PET-OMat-S (machine-learned potential) gives WRu6Al5 (Cmmm) an average volume per atom of 14 Å³ per atom. PET-OMAD-S (machine-learned potential) predicts that 21H-SiC (biaxial ε∥ = +1.5%, (0001) plane) has an average volume per atom of 11 Å³ per atom. Measurements on unstrained SiC (R3m) find a volume of 10.33 Å³/atom (diffraction).